Relaxed structures from a DFT study of P on Ta's site in LiTaO3 (R3c)

They can include metastable forms and reference structures, such as a clean host or a free molecule. Learned potentials proposed many of the starting structures, and made any amorphous part.

A periodic cell (Li16O48PTa15, charge -2), relaxed in HSE06 with forces of up to 0.18 eV/Å left:
80
Lattice="5.1374 -8.8982 0 -5.1374 -8.8982 0 -5.1374 -2.9661 -9.201" pbc="T T T"
Ta -5.135 -14.826 -8.503
Ta -2.591 -10.416 -8.502
Ta -7.722 -10.338 -8.504
Ta -5.086 -5.926 -8.505
Li 0.003 -11.854 -8.422
O -4.178 -19.198 -7.703
O -1.821 -11.805 -7.69
O -4.266 -4.567 -7.695
O -4.282 -10.56 -7.56
O -7.002 -8.794 -7.559
O -4.113 -7.322 -7.555
O -4.113 -16.107 -7.519
O -6.754 -15.065 -7.522
O -1.598 -15.028 -7.505
O -4.528 -13.296 -7.526
O -6.727 -11.662 -7.498
O -1.935 -8.882 -7.509
Li -2.509 -13.353 -6.883
Li -5.133 -8.893 -6.929
Li -0.026 -8.924 -6.889
Li -2.583 -4.395 -6.878
Ta -2.534 -16.314 -6.229
Ta -5.143 -11.837 -6.227
Ta -2.583 -7.437 -6.227
P 0.007 -11.86 -5.75
O -3.116 -14.747 -5.258
O -6.198 -13.122 -5.257
O -0.935 -7.705 -5.256
O -3.561 -17.612 -5.24
O -3.505 -12.069 -5.235
O -5.77 -10.323 -5.222
O -3.567 -8.733 -5.218
O -6.053 -7.618 -5.217
O -3.189 -5.89 -5.242
O -0.864 -13.058 -5.038
O -0.592 -10.507 -5.031
O -3.654 -3.117 -5.04
Li 0.022 -14.804 -4.571
Li -2.551 -10.4 -4.571
Li 2.552 -10.375 -4.574
Li 0 -5.923 -4.565
Ta -2.554 -13.327 -3.888
Ta -5.135 -8.893 -3.897
Ta 0.015 -8.909 -3.891
Ta -2.586 -4.447 -3.886
O -4.213 -13.557 -2.987
O 0.645 -7.358 -2.985
O -1.544 -5.764 -2.992
O -1.626 -18.007 -2.932
O -1.557 -14.643 -2.919
O 0.946 -13.576 -2.906
O -1.952 -11.81 -2.909
O -4.128 -10.196 -2.929
O 1.026 -10.186 -2.904
O -1.625 -9.11 -2.922
O -4.502 -7.366 -2.937
O -1.935 -2.919 -2.925
Li 0.005 -11.859 -2.323
Li -2.535 -7.391 -2.262
Li 2.544 -7.397 -2.259
Li 0.009 -2.989 -2.267
Ta 0.013 -14.859 -1.574
Ta -2.588 -10.37 -1.58
Ta 2.592 -10.36 -1.576
Ta 0.007 -5.928 -1.608
O -3.567 -11.763 -0.728
O 1.879 -8.809 -0.731
O -0.975 -7.253 -0.699
O -3.423 -6.101 -0.733
O 1.647 -6.112 -0.702
O -0.651 -4.417 -0.697
O -1.017 -16.111 -0.62
O -0.606 -13.307 -0.622
O 1.57 -11.669 -0.618
O -0.941 -10.601 -0.617
O -3.156 -8.844 -0.625
O -0.939 -1.724 -0.621
Li -2.559 -13.38 -0.032
Li -0.023 -8.876 -0.036
Li -2.528 -4.425 -0.03

A periodic cell (Li16O48PTa15, charge +4), relaxed in DD-RSH-CAM with forces of up to 0.21 eV/Å left:
80
Lattice="5.1374 -8.8982 0 -5.1374 -8.8982 0 -5.1374 -2.9661 -9.201" pbc="T T T"
Li -2.727 -16.375 -9.166
Li -5.024 -11.921 -9.08
Li -2.474 -7.405 -9.05
Ta -5.133 -14.833 -8.49
Ta -7.55 -10.357 -8.527
Ta -2.574 -10.334 -8.48
Ta -5.294 -6.168 -8.529
O -3.884 -4.783 -8.421
O -4.216 -19.592 -7.517
O -6.733 -15.112 -7.472
O -4.156 -10.665 -7.476
O -1.962 -8.865 -7.462
O -7.072 -8.805 -7.502
O -4.157 -7.272 -7.471
O -4.103 -16.07 -7.44
O -1.621 -14.976 -7.406
O -4.577 -13.335 -7.415
O -6.722 -11.646 -7.435
O -1.535 -11.685 -7.266
Li -7.669 -13.384 -6.994
Li -5.142 -17.735 -6.924
Li -2.689 -13.406 -6.858
Li -5.103 -8.932 -6.79
O 0.853 -11.728 -6.534
Ta -2.592 -7.406 -6.155
Ta -2.524 -16.325 -6.145
Ta -5.158 -11.832 -6.13
P -0.66 -11.669 -6.011
Li -5.109 -14.811 -5.463
O -3.594 -17.634 -5.22
O -3.121 -14.748 -5.185
O -6.229 -13.131 -5.181
O -0.893 -12.915 -5.192
O -0.805 -10.384 -5.24
O -5.724 -10.303 -5.175
O -3.586 -8.668 -5.154
O -0.93 -7.649 -5.205
O -3.178 -5.785 -5.234
O -3.544 -12.111 -5.128
O -6.084 -7.628 -5.139
Li 0.027 -14.749 -4.554
Li -2.712 -10.332 -4.546
Li -2.442 -19.15 -4.424
Ta 0.094 -8.837 -3.894
Ta -2.648 -13.349 -3.797
Ta -5.117 -8.871 -3.819
Ta -2.444 -4.655 -3.738
O 1.011 -10.203 -2.953
O -2.025 -2.955 -2.998
O -1.619 -18.068 -2.88
O -1.535 -14.601 -2.9
O 0.987 -13.613 -2.904
O -4.079 -10.159 -2.861
O -1.579 -9.08 -2.94
O -4.201 -13.526 -2.778
O -1.986 -11.823 -2.818
O -4.52 -7.357 -2.847
O 0.724 -7.418 -2.836
O -1.547 -5.902 -2.77
Li -5.206 -11.749 -2.44
Li -2.428 -16.363 -2.305
Li 0.04 -11.923 -2.337
Li -2.643 -7.482 -2.279
Ta -2.398 -10.251 -1.667
Ta 2.554 -10.419 -1.559
Ta 0.108 -6.016 -1.582
Ta -0.004 -14.833 -1.533
O -3.061 -8.74 -0.698
O -0.948 -1.847 -0.651
O -1.003 -16.153 -0.567
O -0.616 -13.303 -0.58
O 1.552 -11.712 -0.596
O -0.886 -10.564 -0.579
O -0.642 -4.51 -0.59
O 2.03 -8.91 -0.519
O -0.877 -7.257 -0.509
O -3.546 -6.172 -0.494
O 1.684 -6.156 -0.536
O -3.504 -11.517 -0.364
Li -4.988 -8.991 -0.141

A periodic cell (Li16O48PTa15, charge +3, net moment 1 μB), relaxed in DD-RSH-CAM with forces of up to 0.11 eV/Å left:
80
Lattice="5.1374 -8.8982 0 -5.1374 -8.8982 0 -5.1374 -2.9661 -9.201" pbc="T T T"
Li -7.672 -16.203 -9.164
Li -0.141 -11.908 -9.179
Li -2.692 -16.355 -9.118
Li -5.112 -11.952 -9.138
Ta -2.707 -10.234 -8.561
Ta -5.14 -14.83 -8.476
Ta -7.647 -10.404 -8.491
Ta -5.202 -6.065 -8.529
O -1.791 -11.88 -7.958
O -4.108 -16.081 -7.464
O -6.751 -15.109 -7.493
O -4.556 -13.279 -7.515
O -6.705 -11.669 -7.462
O -4.245 -10.573 -7.508
O -7.151 -8.869 -7.482
O -1.934 -8.917 -7.47
O -4.118 -7.261 -7.502
O -1.595 -15.033 -7.436
O -4.504 -4.409 -7.447
O -4.215 -19.566 -7.279
Li -2.595 -13.346 -6.982
Li -5.172 -17.663 -6.903
Li -7.621 -13.404 -6.866
Li -5.17 -8.914 -6.793
O -0.167 -12.774 -6.397
Ta -5.113 -11.864 -6.168
Ta -2.598 -7.429 -6.163
Ta -2.548 -16.31 -6.139
P 0.553 -11.405 -5.992
O -3.585 -17.576 -5.155
O -3.12 -14.732 -5.178
O -6.131 -13.157 -5.193
O -3.416 -12.137 -5.238
O -0.442 -10.593 -5.204
O -5.692 -10.348 -5.178
O -3.571 -8.706 -5.17
O -6.067 -7.668 -5.191
O -0.942 -7.747 -5.219
O -3.141 -5.849 -5.229
O -3.369 -2.944 -5.219
Li -5.174 -14.89 -4.947
Li -2.527 -10.439 -4.569
Li -7.566 -10.284 -4.451
Li -5.028 -6.086 -4.459
Ta -5.119 -8.917 -3.842
Ta 0.034 -8.862 -3.818
Ta -2.54 -4.461 -3.842
Ta -2.795 -13.344 -3.749
O -1.55 -14.553 -2.992
O 0.927 -13.553 -2.979
O -1.616 -18.058 -2.901
O -2.001 -11.835 -2.914
O -4.122 -10.189 -2.856
O 1.014 -10.181 -2.873
O -1.616 -9.168 -2.923
O 0.603 -7.355 -2.865
O -4.536 -7.341 -2.92
O -1.622 -5.773 -2.851
O -1.965 -2.933 -2.897
O -4.338 -13.491 -2.804
Li -2.656 -7.481 -2.358
Li -2.48 -16.338 -2.326
Li -0.041 -11.866 -2.304
Li -0.088 -2.825 -2.277
Ta -0.017 -14.809 -1.575
Ta 2.545 -10.399 -1.55
Ta -0.1 -5.969 -1.575
Ta -2.579 -10.376 -1.541
O -1.106 -16.047 -0.689
O -0.608 -13.272 -0.622
O 1.558 -11.683 -0.575
O -0.955 -10.609 -0.59
O -3.205 -8.852 -0.561
O 1.934 -8.834 -0.631
O -1.031 -7.271 -0.553
O 1.566 -6.079 -0.631
O -0.935 -1.798 -0.634
O -3.594 -11.643 -0.518
O -3.582 -6.199 -0.528
O -0.71 -4.484 -0.522

A periodic cell (Li16O48PTa15, charge +2), relaxed in DD-RSH-CAM with forces of up to 0.13 eV/Å left:
80
Lattice="5.1374 -8.8982 0 -5.1374 -8.8982 0 -5.1374 -2.9661 -9.201" pbc="T T T"
Li -5.115 -11.926 -9.16
Li -2.533 -7.419 -9.15
Li -2.711 -16.356 -9.145
Li -0.168 -11.905 -9.026
Ta -5.148 -14.823 -8.478
Ta -7.651 -10.412 -8.497
Ta -2.619 -10.384 -8.498
Ta -5.223 -6.067 -8.531
O -1.685 -11.695 -7.774
O -4.121 -16.092 -7.478
O -6.759 -15.081 -7.5
O -4.541 -13.282 -7.526
O -6.711 -11.683 -7.467
O -4.258 -10.598 -7.511
O -7.165 -8.877 -7.486
O -1.977 -8.831 -7.531
O -4.165 -7.257 -7.488
O -1.614 -15.019 -7.431
O -4.476 -4.44 -7.435
O -4.214 -19.605 -7.279
Li -2.495 -13.227 -7.03
Li -5.22 -17.677 -6.935
Li -7.621 -13.424 -6.853
Li -5.17 -8.935 -6.822
O -0.081 -12.869 -6.316
Ta -5.111 -11.863 -6.189
Ta -2.606 -7.45 -6.202
Ta -2.566 -16.303 -6.146
P 0.555 -11.436 -5.986
O -3.593 -17.581 -5.162
O -3.148 -14.755 -5.154
O -6.127 -13.16 -5.195
O -3.419 -12.149 -5.237
O -0.445 -10.623 -5.202
O -5.691 -10.353 -5.185
O -3.576 -8.714 -5.179
O -0.955 -7.775 -5.235
O -6.082 -7.668 -5.201
O -3.126 -5.849 -5.243
O -3.35 -2.916 -5.205
Li -5.221 -14.906 -4.823
Li -2.519 -10.457 -4.616
Li -7.569 -10.283 -4.451
Li -4.997 -6.059 -4.51
Ta -5.128 -8.913 -3.856
Ta -2.809 -13.35 -3.751
Ta 0.023 -8.877 -3.831
Ta -2.528 -4.466 -3.844
O -1.556 -14.551 -2.998
O 0.923 -13.562 -2.992
O -1.626 -18.059 -2.917
O -2.014 -11.842 -2.911
O -4.141 -10.19 -2.858
O 1 -10.198 -2.895
O -1.629 -9.18 -2.931
O 0.568 -7.352 -2.897
O -4.529 -7.344 -2.935
O -1.619 -5.776 -2.874
O -1.964 -2.934 -2.884
O -4.36 -13.488 -2.818
Li -2.634 -7.463 -2.401
Li -0.034 -11.878 -2.301
Li 2.612 -7.44 -2.262
Li -0.107 -2.826 -2.276
Ta -0.026 -14.816 -1.593
Ta 2.526 -10.371 -1.55
Ta -2.599 -10.384 -1.543
Ta -0.051 -5.978 -1.541
O -1.114 -16.057 -0.715
O 1.868 -8.807 -0.713
O 1.565 -6.076 -0.663
O -0.6 -13.278 -0.632
O 1.541 -11.675 -0.589
O -0.971 -10.611 -0.596
O -3.214 -8.868 -0.553
O -1.041 -7.277 -0.553
O -0.974 -1.759 -0.59
O -3.622 -11.656 -0.531
O -3.596 -6.212 -0.53
O -0.737 -4.476 -0.528

A periodic cell (Li16O48PTa15), relaxed in DD-RSH-CAM with forces of up to 0.23 eV/Å left:
80
Lattice="5.1374 -8.8982 0 -5.1374 -8.8982 0 -5.1374 -2.9661 -9.201" pbc="T T T"
Li -7.659 -16.296 -9.172
Li -5.114 -11.918 -9.156
Li -4.904 -2.935 -8.745
Ta -5.142 -14.84 -8.483
Ta -2.476 -10.376 -8.456
Ta -7.69 -10.317 -8.497
Ta -5.108 -5.96 -8.491
O -4.406 -4.504 -7.772
O -4.146 -19.225 -7.724
O -4.089 -16.105 -7.523
O -6.749 -15.131 -7.529
O -1.606 -15.045 -7.485
O -4.555 -13.323 -7.488
O -6.694 -11.621 -7.485
O -4.06 -10.693 -7.459
O -1.911 -8.885 -7.467
O -6.996 -8.801 -7.526
O -4.094 -7.296 -7.526
O -1.213 -11.633 -7.196
Li -5.062 -17.785 -6.941
Li -5.095 -8.901 -6.861
Li -2.522 -13.441 -6.78
Li -2.871 -4.181 -6.817
Ta -2.542 -16.331 -6.208
Ta -5.178 -11.87 -6.189
Ta -2.584 -7.407 -6.19
P -0.426 -11.738 -5.818
O 1.06 -11.906 -5.616
O -3.639 -17.617 -5.267
O -3.126 -14.776 -5.219
O -6.297 -13.106 -5.227
O -1.073 -12.999 -5.204
O -5.755 -10.319 -5.237
O -3.599 -8.686 -5.213
O -0.964 -7.65 -5.183
O -6.092 -7.634 -5.179
O -3.213 -5.852 -5.237
O -3.607 -12.135 -5.138
O -0.827 -10.441 -5.104
Li 2.372 -10.447 -4.813
Li -5.064 -14.888 -4.62
Li 0 -14.772 -4.599
Li -2.692 -10.36 -4.487
Ta -5.163 -8.905 -3.879
Ta -0.012 -8.881 -3.858
Ta -2.615 -13.35 -3.826
Ta -2.523 -4.605 -3.815
O 0.914 -13.59 -2.977
O -2.05 -2.96 -3.012
O -1.627 -18.027 -2.888
O -1.552 -14.636 -2.905
O -4.22 -13.627 -2.9
O -1.965 -11.836 -2.898
O -4.107 -10.182 -2.931
O 1.003 -10.187 -2.93
O -1.616 -9.128 -2.892
O -4.531 -7.383 -2.918
O 0.672 -7.405 -2.916
O -1.533 -5.826 -2.894
Li -2.484 -16.342 -2.323
Li -0.001 -11.874 -2.281
Li -2.591 -7.506 -2.218
Li 0.018 -2.981 -2.236
Ta 0.044 -14.853 -1.581
Ta -2.585 -10.399 -1.551
Ta 2.581 -10.42 -1.604
Ta 0.062 -5.996 -1.514
O -3.399 -6.115 -0.752
O -3.571 -11.774 -0.712
O -0.953 -1.896 -0.721
O -0.958 -16.136 -0.57
O -0.583 -13.338 -0.615
O 1.53 -11.685 -0.641
O -0.949 -10.633 -0.6
O -3.138 -8.85 -0.619
O -0.908 -7.306 -0.639
O -0.616 -4.515 -0.636
O 2.092 -8.933 -0.493
O 1.698 -6.234 -0.523
Li -2.548 -4.417 -0.003

A periodic cell (Li16O48PTa15, charge -1, net moment 1 μB), relaxed in DD-RSH-CAM with forces of up to 0.17 eV/Å left:
80
Lattice="5.1374 -8.8982 0 -5.1374 -8.8982 0 -5.1374 -2.9661 -9.201" pbc="T T T"
Li 0.001 -11.857 -8.665
Ta -5.135 -14.826 -8.488
Ta -7.745 -10.361 -8.483
Ta -2.562 -10.426 -8.482
Ta -5.093 -5.897 -8.483
O -4.186 -19.328 -7.646
O -1.705 -11.749 -7.64
O -4.371 -4.494 -7.645
O -4.108 -16.101 -7.515
O -6.751 -15.071 -7.52
O -1.602 -15.048 -7.51
O -4.536 -13.294 -7.524
O -6.706 -11.654 -7.501
O -4.243 -10.584 -7.543
O -1.952 -8.867 -7.513
O -7.041 -8.813 -7.545
O -4.111 -7.276 -7.54
Li -2.495 -13.324 -6.914
Li -0.009 -8.956 -6.918
Li -5.133 -8.895 -6.935
Li -2.617 -4.4 -6.911
Ta -2.532 -16.315 -6.229
Ta -5.144 -11.835 -6.227
Ta -2.583 -7.438 -6.228
P 0.007 -11.859 -5.631
O -3.093 -14.741 -5.25
O -3.579 -17.598 -5.237
O -6.209 -13.107 -5.243
O -3.507 -12.093 -5.235
O -5.744 -10.324 -5.223
O -3.578 -8.709 -5.217
O -0.941 -7.723 -5.246
O -6.067 -7.64 -5.216
O -3.166 -5.878 -5.242
O -0.855 -13.04 -5.125
O -0.583 -10.521 -5.125
O -3.675 -3.116 -5.127
Li -2.568 -19.257 -4.584
Li -5.133 -14.825 -4.609
Li -2.574 -10.394 -4.582
Li -5.11 -5.93 -4.584
Ta -2.612 -13.333 -3.873
Ta -5.135 -8.894 -3.888
Ta 0.039 -8.858 -3.873
Ta -2.551 -4.493 -3.871
O -4.22 -13.562 -2.965
O 0.642 -7.347 -2.966
O -1.542 -5.768 -2.964
O -1.973 -2.921 -2.95
O -1.622 -18.023 -2.931
O -1.543 -14.608 -2.941
O 0.951 -13.577 -2.927
O -1.954 -11.812 -2.931
O -4.116 -10.183 -2.928
O 1.023 -10.181 -2.925
O -1.603 -9.14 -2.946
O -4.52 -7.361 -2.936
Li 0.005 -11.862 -2.27
Li -2.551 -7.43 -2.255
Li 2.581 -7.393 -2.253
Li -0.015 -2.961 -2.259
Ta 0.013 -14.841 -1.583
Ta -2.576 -10.38 -1.586
Ta 2.579 -10.368 -1.584
Ta 0.006 -5.926 -1.55
O -3.574 -11.725 -0.693
O 1.916 -8.821 -0.698
O -0.98 -7.244 -0.672
O -3.456 -6.128 -0.693
O 1.643 -6.122 -0.677
O -0.642 -4.412 -0.675
O -1.03 -16.087 -0.633
O -0.591 -13.296 -0.628
O 1.556 -11.659 -0.623
O -0.941 -10.617 -0.623
O -3.127 -8.843 -0.64
O -0.951 -1.746 -0.636
Li -2.556 -13.375 -0.02
Li -0.019 -8.884 -0.023
Li -2.536 -4.426 -0.018

A periodic cell (Li16O48PTa15, charge +1, net moment 1 μB), relaxed in HSE06 with forces of up to 0.15 eV/Å left:
80
Lattice="5.1374 -8.8982 0 -5.1374 -8.8982 0 -5.1374 -2.9661 -9.201" pbc="T T T"
Li -2.714 -16.389 -9.168
Li -7.649 -16.325 -9.168
Li -5.132 -11.918 -9.149
Li -0.106 -12.04 -8.865
Ta -5.196 -6.113 -8.551
Ta -5.136 -14.821 -8.487
Ta -2.602 -10.384 -8.501
Ta -7.736 -10.452 -8.444
O -1.657 -11.709 -7.784
O -4.22 -4.555 -7.8
O -4.118 -16.1 -7.484
O -6.772 -15.087 -7.534
O -4.571 -13.27 -7.543
O -6.727 -11.69 -7.457
O -4.262 -10.585 -7.526
O -7.182 -8.889 -7.482
O -1.937 -8.85 -7.514
O -4.164 -7.329 -7.513
O -1.58 -15.011 -7.449
O 0.858 -10.862 -7.241
Li -7.625 -13.439 -6.869
Li -2.121 -13.175 -6.79
Li -5.166 -8.957 -6.82
Li -0.089 -8.872 -6.829
Ta -2.562 -16.295 -6.16
Ta -5.088 -11.859 -6.19
Ta -2.586 -7.439 -6.202
P 0.391 -11.542 -5.872
O -0.417 -12.829 -5.812
O -3.153 -5.82 -5.284
O -3.108 -14.703 -5.202
O -6.119 -13.154 -5.197
O -3.409 -12.088 -5.242
O -0.458 -10.406 -5.219
O -5.71 -10.328 -5.214
O -3.554 -8.717 -5.185
O -0.939 -7.694 -5.228
O -6.051 -7.625 -5.225
O -3.557 -17.545 -5.141
O -3.42 -2.925 -5.135
Li -0.075 -5.977 -4.727
Li -5.06 -5.793 -4.726
Li -2.515 -10.435 -4.584
Li -7.582 -10.294 -4.477
Ta -5.124 -8.876 -3.873
Ta -2.535 -4.447 -3.856
Ta -2.763 -13.326 -3.783
Ta 0.016 -8.88 -3.833
O -1.55 -14.556 -3.013
O 0.932 -13.548 -2.968
O -1.95 -11.799 -2.96
O -1.63 -18.032 -2.929
O -4.319 -13.5 -2.857
O -4.134 -10.192 -2.898
O 0.991 -10.194 -2.892
O -1.638 -9.123 -2.919
O -4.498 -7.346 -2.917
O 0.609 -7.328 -2.909
O -1.614 -5.787 -2.902
O -1.941 -2.921 -2.896
Li -0.018 -11.88 -2.279
Li -2.639 -7.462 -2.325
Li 2.595 -7.441 -2.251
Li -0.077 -2.85 -2.276
Ta -0.031 -14.82 -1.61
Ta -2.592 -10.389 -1.575
Ta 2.554 -10.363 -1.546
Ta -0.061 -6.009 -1.542
O -1.142 -16.048 -0.739
O -0.614 -13.265 -0.654
O 1.856 -8.802 -0.718
O -3.597 -11.736 -0.644
O 1.554 -11.688 -0.604
O -0.962 -10.593 -0.614
O -3.221 -8.865 -0.583
O 1.56 -6.066 -0.645
O -0.755 -4.467 -0.612
O -0.955 -1.75 -0.611
O -1.075 -7.27 -0.534
O -3.619 -6.213 -0.503

A periodic cell (Li16O48PTa15, charge -2), relaxed in HSE06 with forces of up to 0.12 eV/Å left:
80
Lattice="5.1374 -8.8982 0 -5.1374 -8.8982 0 -5.1374 -2.9661 -9.201" pbc="T T T"
Ta -5.136 -14.827 -8.518
Ta -2.589 -10.421 -8.504
Ta -7.729 -10.342 -8.507
Ta -5.086 -5.923 -8.508
Li 0 -11.859 -8.075
O -4.182 -19.178 -7.693
O -1.839 -11.82 -7.68
O -4.246 -4.572 -7.691
O -4.286 -10.559 -7.566
O -7.001 -8.789 -7.569
O -4.113 -7.324 -7.561
O -4.102 -16.099 -7.529
O -6.754 -15.079 -7.535
O -1.59 -15.016 -7.502
O -4.543 -13.287 -7.54
O -6.741 -11.659 -7.492
O -1.933 -8.892 -7.506
Li -5.134 -8.896 -6.966
Li -2.534 -13.361 -6.916
Li -7.709 -13.314 -6.911
Li -0.021 -8.907 -6.922
Ta -2.528 -16.317 -6.235
Ta -5.144 -11.834 -6.232
Ta -2.586 -7.44 -6.232
P 0.009 -11.861 -5.713
O -3.111 -14.741 -5.265
O -6.198 -13.123 -5.257
O -0.933 -7.705 -5.26
O -3.183 -5.887 -5.251
O -3.56 -17.605 -5.245
O -3.508 -12.072 -5.243
O -5.771 -10.319 -5.228
O -3.566 -8.734 -5.22
O -6.05 -7.616 -5.221
O -0.847 -13.057 -5.02
O -0.599 -10.515 -5.023
O -3.659 -3.101 -5.026
Li -2.552 -10.414 -4.56
Li 2.544 -10.369 -4.562
Li -5.104 -5.906 -4.562
Li 0.003 -5.927 -4.551
Ta -2.563 -13.332 -3.892
Ta -5.136 -8.895 -3.908
Ta 0.015 -8.901 -3.892
Ta -2.578 -4.452 -3.888
O -4.221 -13.554 -2.99
O 0.649 -7.348 -2.991
O -1.544 -5.772 -2.991
O -1.626 -18.012 -2.939
O -1.564 -14.64 -2.918
O 0.947 -13.586 -2.915
O -1.962 -11.801 -2.921
O -4.124 -10.191 -2.935
O 1.035 -10.179 -2.913
O -1.621 -9.103 -2.925
O -4.51 -7.361 -2.946
O -1.934 -2.923 -2.928
Li 0.003 -11.863 -2.338
Li -2.54 -7.403 -2.252
Li 2.549 -7.4 -2.252
Li 0.001 -2.988 -2.255
Ta 0.014 -14.865 -1.581
Ta -2.592 -10.371 -1.587
Ta 2.597 -10.359 -1.583
Ta 0.007 -5.929 -1.601
O -3.571 -11.765 -0.735
O 1.882 -8.8 -0.741
O -0.966 -7.251 -0.686
O -3.419 -6.106 -0.739
O 1.645 -6.106 -0.692
O -0.653 -4.419 -0.691
O -1.043 -16.091 -0.632
O -0.601 -13.301 -0.634
O 1.566 -11.666 -0.627
O -0.94 -10.605 -0.629
O -3.123 -8.827 -0.644
O -0.94 -1.755 -0.638
Li -2.552 -13.381 -0.053
Li -0.024 -8.885 -0.057
Li -2.531 -4.424 -0.053

A periodic cell (Li16O48PTa15, charge +1, net moment 1 μB), relaxed in DD-RSH-CAM with forces of up to 0.14 eV/Å left:
80
Lattice="5.1374 -8.8982 0 -5.1374 -8.8982 0 -5.1374 -2.9661 -9.201" pbc="T T T"
Li -2.719 -16.386 -9.175
Li -7.649 -16.331 -9.178
Li -5.134 -11.92 -9.156
Li -0.115 -12.044 -8.864
Ta -5.192 -6.126 -8.57
Ta -5.138 -14.818 -8.49
Ta -2.606 -10.386 -8.507
Ta -7.736 -10.456 -8.445
O -1.655 -11.697 -7.8
O -4.191 -4.557 -7.837
O -4.108 -16.077 -7.481
O -6.758 -15.1 -7.528
O -4.592 -13.273 -7.538
O -6.721 -11.674 -7.453
O -4.252 -10.598 -7.521
O -7.2 -8.893 -7.479
O -1.961 -8.852 -7.51
O -4.158 -7.311 -7.516
O -1.551 -15.022 -7.448
O 0.871 -10.873 -7.217
Li -7.616 -13.439 -6.871
Li -2.116 -13.16 -6.801
Li -5.163 -8.958 -6.824
Li -0.096 -8.862 -6.838
Ta -2.559 -16.291 -6.162
Ta -5.091 -11.858 -6.193
Ta -2.586 -7.435 -6.207
P 0.402 -11.534 -5.858
O -0.411 -12.795 -5.805
O -3.141 -5.817 -5.287
O -3.084 -14.702 -5.2
O -6.127 -13.138 -5.193
O -3.428 -12.1 -5.234
O -0.425 -10.395 -5.212
O -5.693 -10.331 -5.208
O -3.562 -8.694 -5.181
O -0.953 -7.706 -5.224
O -6.062 -7.642 -5.223
O -3.56 -17.516 -5.133
O -3.426 -2.918 -5.117
Li -0.08 -5.976 -4.737
Li -5.053 -5.793 -4.731
Li -2.514 -10.437 -4.601
Li -7.579 -10.29 -4.478
Ta -5.125 -8.877 -3.875
Ta -2.539 -4.445 -3.858
Ta -2.765 -13.327 -3.783
Ta 0.016 -8.884 -3.836
O -1.552 -14.539 -2.999
O 0.945 -13.561 -2.961
O -1.97 -11.802 -2.958
O -1.621 -18.048 -2.929
O -4.312 -13.518 -2.856
O -4.131 -10.172 -2.891
O 0.998 -10.179 -2.889
O -1.626 -9.14 -2.916
O -4.518 -7.351 -2.91
O 0.589 -7.337 -2.904
O -1.615 -5.772 -2.9
O -1.951 -2.928 -2.888
Li -0.019 -11.882 -2.284
Li -2.645 -7.465 -2.336
Li 2.593 -7.448 -2.251
Li -0.079 -2.849 -2.285
Ta -0.032 -14.822 -1.61
Ta -2.595 -10.396 -1.573
Ta 2.552 -10.366 -1.55
Ta -0.066 -6.02 -1.552
O -1.156 -16.023 -0.738
O -3.606 -11.736 -0.662
O 1.869 -8.81 -0.717
O -0.596 -13.27 -0.649
O 1.547 -11.67 -0.601
O -0.975 -10.61 -0.611
O -3.198 -8.874 -0.572
O 1.539 -6.086 -0.644
O -0.746 -4.476 -0.61
O -0.967 -1.77 -0.605
O -1.085 -7.254 -0.53
O -3.634 -6.23 -0.495

A periodic cell (Li16O48PTa15, charge -2), relaxed in DD-RSH-CAM with forces of up to 0.12 eV/Å left:
80
Lattice="5.1374 -8.8982 0 -5.1374 -8.8982 0 -5.1374 -2.9661 -9.201" pbc="T T T"
Ta -5.136 -14.827 -8.518
Ta -2.592 -10.423 -8.511
Ta -7.729 -10.336 -8.512
Ta -5.081 -5.925 -8.513
Li 0.001 -11.859 -8.047
O -4.171 -19.177 -7.699
O -1.846 -11.812 -7.689
O -4.25 -4.582 -7.699
O -4.281 -10.567 -7.564
O -7.009 -8.788 -7.567
O -4.108 -7.316 -7.559
O -4.088 -16.077 -7.53
O -6.742 -15.101 -7.536
O -1.572 -15.029 -7.499
O -4.569 -13.286 -7.54
O -6.738 -11.637 -7.489
O -1.952 -8.902 -7.502
Li -5.134 -8.896 -6.971
Li -2.526 -13.354 -6.931
Li -7.719 -13.31 -6.927
Li -0.019 -8.916 -6.938
Ta -2.528 -16.316 -6.239
Ta -5.146 -11.833 -6.237
Ta -2.584 -7.442 -6.237
P 0.008 -11.86 -5.671
O -3.082 -14.741 -5.266
O -6.212 -13.098 -5.259
O -0.947 -7.73 -5.262
O -3.165 -5.89 -5.251
O -3.568 -17.589 -5.245
O -3.518 -12.087 -5.243
O -5.751 -10.322 -5.223
O -3.574 -8.715 -5.217
O -6.062 -7.633 -5.218
O -0.848 -13.043 -4.991
O 1.466 -12.007 -4.998
O -0.587 -10.522 -4.995
Li -2.556 -10.413 -4.564
Li 2.545 -10.367 -4.566
Li -5.104 -5.909 -4.566
Li 0.002 -5.926 -4.558
Ta -2.568 -13.334 -3.891
Ta -5.135 -8.895 -3.909
Ta 0.015 -8.895 -3.893
Ta -2.573 -4.455 -3.888
O -4.211 -13.568 -2.988
O 0.632 -7.349 -2.989
O -1.537 -5.756 -2.989
O -1.614 -18.03 -2.936
O -1.563 -14.622 -2.912
O 0.959 -13.602 -2.915
O -1.981 -11.803 -2.921
O -4.114 -10.172 -2.932
O 1.042 -10.161 -2.914
O -1.606 -9.115 -2.918
O -4.531 -7.363 -2.942
O -1.951 -2.931 -2.921
Li 0.003 -11.863 -2.346
Li -2.538 -7.4 -2.259
Li 2.545 -7.4 -2.259
Li 0.003 -2.99 -2.263
Ta 0.013 -14.863 -1.584
Ta -2.591 -10.371 -1.589
Ta 2.597 -10.359 -1.586
Ta 0.007 -5.929 -1.605
O -3.578 -11.754 -0.742
O 1.895 -8.801 -0.747
O -0.97 -7.234 -0.686
O -3.427 -6.118 -0.746
O 1.631 -6.118 -0.692
O -0.637 -4.424 -0.691
O -1.054 -16.061 -0.63
O -0.582 -13.302 -0.632
O 1.557 -11.648 -0.625
O -0.95 -10.621 -0.626
O -3.092 -8.832 -0.64
O -0.96 -1.78 -0.635
Li -2.553 -13.386 -0.066
Li -0.027 -8.882 -0.07
Li -2.528 -4.423 -0.066
